Simulation summary

PBE run on calcium hafnium oxide (CaHfO3) (No. 221), lattice parameters set to CaTiO3 values finished: mean electron mass = 0.46 electron masses
PBE run on berlinite aluminium orthophosphate, shear strain of +4.5% between the [0001] and [11-20] directions (remark: doubtful) finished: hole mass (harmonic mean over directions) = 3.572 m_e
PET-OMat-S (machine-learned potential) run on In4P3Sb (P3m1) (remark: without LO-TO splitting) finished: top optical phonon = 301 cm⁻¹
HSE06@PBE run on Zr2LaNaO6 (No. 44), +3.6% equibiaxial strain in (001), other strain components zero finished: theoretical band gap = 5.46 eV
PET-OMat-S (machine-learned potential) run on Ni3RuSi2 (No. 164) finished: lowest optical phonon at the zone centre (negative if imaginary) = 140.1 cm⁻¹
r2SCAN run on brannerite-type ZnV2O6 (C2/m), at 6 GPa finished: volume = 10.4 Å³ per atom [measured: ZnV2O6 (C2) at ambient pressure: volume 11.07 Å³/atom (diffraction)]
r2SCAN run on PtIrGeSi (No. 31) finished: energy of formation = -0.61 eV per atom
HSE06 run on ordered Cd0.75Zn0.25S0.75Se0.25 (No. 156) finished: theoretical band gap = 1.81 eV